Computed values

With DFT-PBEsol, we obtain for TiAu6Ag (space group C2/m) an atomic volume of 16.7 A^3/atom. Calculations on Cd2Sn2AsSb3 (space group C2) (-2.25% biaxial strain in the (100) plane, other dimensions held) with DFT-HSE06 yield a computed band-gap energy of 0.37 eV. With DFT-PBEsol, we obtain for hexagonal FeB2 (space group P6/mmm, #191) a ρ_calc of 6.080 g/cm³, a mean nearest-neighbour distance of 1.900 Å, a cell parameter a of 3.033 Å, a length of lattice vector c of 2.655 Å and an average distance from the Fe site to its 12 nearest neighbors of 2.198 Å. In the lab, it shows a = 3.045, c = 3.035 Å (diffraction). With DFT-HSE06, we obtain for tetragonal BaCa2GaO4F (space group I4/mcm, #140) (-3% biaxial strain in the (001) plane, other dimensions held) a mean nearest-neighbour distance of 2.108 Å, a minimum first-shell coordination distance d_min of Ba of 2.774 Å and a maximum distance from Ba to its first-shell neighbors of 2.788 Å. Calculations on trigonal Fe2In3 (space group P-3m1, #164) (+1% biaxial strain in the (0001) plane) with DFT-PBEsol yield a total magnetic moment per atom of 0.87 Bohr magnetons per atom. With Hartree-Fock, we obtain for monoclinic SbAs3Se2Te4 (space group Pm, #6) an optical transition energy (median) of 6.447 eV. Calculations on hexagonal Ba2PdNiSb2 (space group P-6m2, #187) (+2.4% biaxial strain in the (0001) plane) with DFT-PBEsol yield an atomic volume of 28.9 A^3/atom. With evGW@r²SCAN, we obtain for tetragonal Rb2CaBr4 (space group I4/mmm, #139) a computed Eg (direct) of 7.686 eV. With DFT-r2SCAN, we obtain for orthorhombic La2CuO4 (space group Cmce, #64) (+2.25% shear strain between [001] and [100]) a DOS near EF (about ±0.4 eV) of 0.143 states/eV per atom, a strain energy Es of 2.060 meV/atom and a shear stress σs of 2.142 GPa. With PET-OMat-S (machine-learned potential), we obtain for tetragonal W6PtRh (space group P4/mmm, #123) an atomic volume of 15.8 A^3/atom. With BLYP, we obtain for hexagonal Zr3ReAl3Si2 (space group P-62m, #189) a DOS near EF (about ±0.2 eV) of 0.564 states/eV per atom. Calculations on tetragonal CuAgTlAlS4 (space group I-4, #82) with DFT-HSE06 yield an electron effective mass of 0.19 m_0. Calculations on Cs2NaMnH6 (space group P-3m1) (-1.5% biaxial strain in the (0001) plane) with v2-sregTM yield a computed band-gap energy of 0.53 eV. With DFT-HSE06, we obtain for monoclinic PdIn (space group C2/m, #12) a computed band-gap energy of 0.00 eV. Experimentally, PdIn (B2, Pm-3m) has a band gap of 0 eV (a metal, no gap). With DFT (LDA), we obtain for Hf4N3 (space group C2/m) (-3% biaxial strain in the (001) plane) a DOS near EF (about ±0.2 eV) of 0.334 states/eV per atom. Calculations on trigonal AlBNSb (space group P3m1, #156) with revTPSS (remark: doubtful: it includes the strain energy of another functional's geometry) yield a formation enthalpy of -0.03 eV per atom.